According to DFT (PBEsol), CsVCl6 (space group F-43m) has a G_VRH of 1.93 GPa, a Hill Young's modulus EH of 5.23 GPa, an elastic modulus C11 of 7.50 GPa, an elastic modulus C12 of 5.07 GPa and an elastic modulus C44 of 2.64 GPa.

At the DFT (PBEsol) level, rosiaite-type lead metaantimonate shows a G_VRH of 45.91 GPa, a Hill Young's modulus EH of 119.8 GPa, an elastic modulus C11 of 227.4 GPa, an elastic modulus C12 of 113.3 GPa, an elastic modulus C13 of 60.19 GPa and an elastic modulus C33 of 102.3 GPa.

At the MACE-MPA-0 (machine-learned potential) level, Pt3Cu2 (space group P4/m) shows a G_VRH of 63.30 GPa, a Hill Young's modulus EH of 171.1 GPa, an elastic modulus C11 of 271.9 GPa, an elastic modulus C12 of 149.6 GPa, an elastic modulus C13 of 166.4 GPa and an elastic modulus C33 of 227.0 GPa.

At the rVV10 level, MnS2O6F2 (space group P-3) shows a G_VRH of 12.97 GPa, a Hill Young's modulus EH of 32.16 GPa, an elastic modulus C11 of 43.58 GPa, an elastic modulus C12 of 5.85 GPa, an elastic modulus C13 of 15.49 GPa and an elastic modulus C33 of 26.15 GPa.

According to MACE-MPA-0 (machine-learned potential), Mg2ScZn (space group I4/mmm) has a G_VRH of 28.85 GPa, a Hill Young's modulus EH of 72.09 GPa, an elastic modulus C11 of 88.53 GPa, an elastic modulus C12 of 15.40 GPa, an elastic modulus C13 of 41.04 GPa and an elastic modulus C33 of 59.73 GPa.

According to PET-MAD-S 1.6 (machine-learned potential), Pd6Sn2Si (space group P-62m) has a G_VRH of 37.90 GPa, a Hill Young's modulus EH of 104.0 GPa, an elastic modulus C11 of 202.9 GPa, an elastic modulus C12 of 118.8 GPa, an elastic modulus C13 of 121.4 GPa and an elastic modulus C33 of 135.3 GPa.

According to PET-OMAD-S (machine-learned potential), Sc3Cu3SiGe2 (space group P-62m) has a G_VRH of 69.11 GPa, a Hill Young's modulus EH of 170.9 GPa, an elastic modulus C11 of 181.3 GPa, an elastic modulus C12 of 60.99 GPa, an elastic modulus C13 of 74.34 GPa and an elastic modulus C33 of 192.1 GPa.

According to PET-OMat-S (machine-learned potential), Sc8C4Sb2AsP (space group Imm2) has a G_VRH of 59.37 GPa, a Hill Young's modulus EH of 149.0 GPa, a frequency of the highest optical mode at Γ in the computed cell of 571.0 cm⁻¹, an alloy formation enthalpy from the P-6m2 parent compounds Sc4C2SbAs and Sc4C2SbP of 4.681 meV per atom, an isotropic Poisson ratio (VRH) of 0.255 and a vL (polycrystal) of 6.272 km/s.

According to PET-OMAD-S (machine-learned potential), Y3RhAlIn2Ge2 (space group Ama2) has a G_VRH of 49.44 GPa, a Hill Young's modulus EH of 124.1 GPa, a frequency of the highest optical mode at Γ in the computed cell of 273.4 cm⁻¹, an alloy formation enthalpy from the P-62m parent compounds Y3RhAl3Ge2 and Y3RhIn3Ge2 of 4.040 meV per atom, an isotropic Poisson ratio (VRH) of 0.255 and a vL (polycrystal) of 4.668 km/s.

According to DFT (PBEsol), Sr2BaCa3N2Sb2 (space group Fmmm) has a G_VRH of 42.72 GPa, a Hill Young's modulus EH of 101.3 GPa, a frequency of the highest optical mode at Γ in the computed cell of 405.8 cm⁻¹, an alloy formation enthalpy from the P4/mmm parent compounds SrCa2NSb and SrBa2NSb of 21.58 meV per atom, an isotropic Poisson ratio (VRH) of 0.185 and a vL (polycrystal) of 4.908 km/s.

At the r2SCAN meta-GGA level, LiAgCuTaTe4 (space group P222) shows a G_VRH of 9.10 GPa, a Hill Young's modulus EH of 23.11 GPa, a frequency of the highest optical mode at Γ in the computed cell of 354.1 cm⁻¹, an alloy formation enthalpy from the P-42m parent compounds Ag2CuTaTe4 and Li2CuTaTe4 of -1.763 meV per atom, an isotropic Poisson ratio (VRH) of 0.270 and a vL (polycrystal) of 2.250 km/s.

According to MACE-MPA-0 (machine-learned potential), Co2NiCu2 (space group I4mm) has a G_VRH of 79.08 GPa, a Hill Young's modulus EH of 205.9 GPa, an elastic modulus C11 of 298.5 GPa, an elastic modulus C12 of 80.09 GPa, an elastic modulus C13 of 135.4 GPa and an elastic modulus C33 of 260.1 GPa.

At the rigid-ion Morse (force field) level, Ge2SnSiO8 (space group P-1) shows a G_VRH of 143.9 GPa, a Hill Young's modulus EH of 366.5 GPa, a frequency of the highest optical mode at Γ in the computed cell of 957.0 cm⁻¹, an alloy formation enthalpy from the P21/c parent compounds GeSiO4 and GeSnO4 of 21.79 meV per atom, an isotropic Poisson ratio (VRH) of 0.274 and a vL (polycrystal) of 8.791 km/s.

According to PET-OMAD-S+D3(BJ) (machine-learned potential), SrMg5Te5Se (space group Cm) has a G_VRH of 31.46 GPa, a Hill Young's modulus EH of 78.66 GPa, a frequency of the highest optical mode at Γ in the computed cell of 277.8 cm⁻¹, an alloy formation enthalpy from the C2/m parent compounds SrMg5Te6 and SrMg5Se6 of 8.116 meV per atom, an isotropic Poisson ratio (VRH) of 0.250 and a vL (polycrystal) of 4.303 km/s.

According to r2SCAN meta-GGA, FrRbK2BrCl3 (space group Pm) has a G_VRH of 7.86 GPa, a Hill Young's modulus EH of 20.29 GPa, an alloy formation enthalpy from the P2/m parent compounds FrRbK2Cl4 and FrRbK2Br4 of 1.465 meV per atom, an isotropic Poisson ratio (VRH) of 0.290, a vL (polycrystal) of 2.879 km/s and a polycrystalline transverse sound velocity of 1.566 km/s.

According to DFT (PBEsol), rock-salt yttrium bismuthide has a G_VRH of 34.18 GPa, a Hill Young's modulus EH of 86.07 GPa, an elastic modulus C11 of 146.7 GPa, an elastic modulus C12 of 15.97 GPa, an elastic modulus C44 of 21.46 GPa and an isotropic Poisson ratio (VRH) of 0.259.

According to DFT (PBEsol), Ba2IrAuGe (space group P4/nmm) has a G_VRH of 15.33 GPa, a Hill Young's modulus EH of 40.62 GPa, an elastic modulus C11 of 87.21 GPa, an elastic modulus C12 of 36.25 GPa, an elastic modulus C13 of 22.20 GPa and an elastic modulus C33 of 41.54 GPa.

At the MACE-MPA-0 (machine-learned potential) level, Sc3Zn7Ga2 (space group C2/m) shows a G_VRH of 39.26 GPa, a Hill Young's modulus EH of 101.0 GPa, an isotropic Poisson ratio (VRH) of 0.286, a vL (polycrystal) of 4.643 km/s, a polycrystalline transverse sound velocity of 2.540 km/s and a Debye characteristic temperature from elastic data of 330.3 K.

At the rev-vdW-DF2 level, NiC2N2S2 (space group C2/m) shows a G_VRH of 13.12 GPa, a Hill Young's modulus EH of 34.17 GPa, a largest atomic spin magnetic moment of 1.282 μB and an isotropic Poisson ratio (VRH) of 0.302. In the lab, NiC2N2S2 (C2/m) shows an ordered moment of 1.75 μB (for Ni, at 1.5 K, by neutron diffraction, on a powder).

At the PET-MAD-S 1.6 (machine-learned potential) level, Li4NbSnF12 (space group C2/m) shows a G_VRH of 43.91 GPa, a Hill Young's modulus EH of 107.0 GPa, a frequency of the highest optical mode at Γ in the computed cell of 577.7 cm⁻¹, an alloy formation enthalpy from the P-31m parent compounds Li2SnF6 and Li2NbF6 of -9.110 meV per atom, an isotropic Poisson ratio (VRH) of 0.219 and a vL (polycrystal) of 5.483 km/s.

At the MACE-MPA-0 (machine-learned potential) level, LaMo2Si2C (space group P4/mmm) shows a G_VRH of 86.99 GPa, a Hill Young's modulus EH of 224.0 GPa, an elastic modulus C11 of 340.9 GPa, an elastic modulus C12 of 151.3 GPa, an elastic modulus C13 of 99.97 GPa and an elastic modulus C33 of 238.7 GPa.

At the MACE-MPA-0 (machine-learned potential) level, Ti3Fe3As2P (space group P-6) shows a G_VRH of 76.71 GPa, a Hill Young's modulus EH of 202.0 GPa, a frequency of the highest optical mode at Γ in the computed cell of 356.0 cm⁻¹, an alloy formation enthalpy from the P-62m parent compounds TiFeP and TiFeAs of 8.353 meV per atom, an isotropic Poisson ratio (VRH) of 0.316 and a vL (polycrystal) of 6.413 km/s.

According to PET-OMAD-S (machine-learned potential), Li2CdSiTe2Se2 (space group C2) has a G_VRH of 9.88 GPa, a Hill Young's modulus EH of 26.57 GPa, a frequency of the highest optical mode at Γ in the computed cell of 416.1 cm⁻¹, an alloy formation enthalpy from the I-42m parent compounds Li2CdSiSe4 and Li2CdSiTe4 of 2.340 meV per atom, an isotropic Poisson ratio (VRH) of 0.345 and a vL (polycrystal) of 3.051 km/s.

According to DFT (PBEsol), CuHg2AlS4 (space group I-4) has a G_VRH of 23.73 GPa, a Hill Young's modulus EH of 64.24 GPa, an elastic modulus C11 of 93.85 GPa, an elastic modulus C12 of 64.70 GPa, an elastic modulus C13 of 63.29 GPa and an elastic modulus C33 of 88.28 GPa.